First-principles data

hexagonal ordered CsCdCl₁.₅Br₁.₅ (space group P6̄m2, hexagonal), +3% (101̄0) biaxial strain by PET-OMAD-S (machine-learned potential) => strain energy per atom 4.997 meV/atom, average in-plane normal stress (+ tensile, − compressive) 0.780 GPa
germanium by Tersoff (force field) => volume per atom 23 Å³/atom [measured: volume 22.63 Å³/atom (298 K, diffraction)]